| formula | symmetry | case | theory | average volume per atom [Å³ per atom] | experiment |
|---|---|---|---|---|---|
| α-GeTe | R3m | at 4.5 GPa | r2SCAN | 25.0 | GeTe (Fm-3m) at ambient pressure: volume 26.81 Å³/atom (diffraction) |
| wurtzite SiGe | - | (0001) plane strained biaxially by -2.4% | r2SCAN | 20.4 | - |
| NaSnP | P63mc | - | PBEsol | 25.1 | - |
| cubic dimagnesium silicide | - | (001) plane strained biaxially by -0.75% | r2SCAN | 20.9 | unstrained Mg2Si (Fm-3m): volume 21.34 Å³/atom (diffraction) |
| Al2AsSb | P-4m2 | - | PET-OMat-S (machine-learned potential) | 26.8 | - |
| α-elemental tin | Fd-3m | - | r2SCAN | 35.4 | volume 34.19 Å³/atom (diffraction) |
| diamond cubic Si | Fd-3m | at 6 GPa | PBE | 19.3 | Si (Fd-3m) at ambient pressure: volume 20.02 Å³/atom (300 K, diffraction) |
| otavite (cadmium(II) carbonate) | R-3c | under 12 GPa | PBEsol | 10.4 | CdCO3 (R-3c) at ambient pressure: volume 11.39 Å³/atom (diffraction) |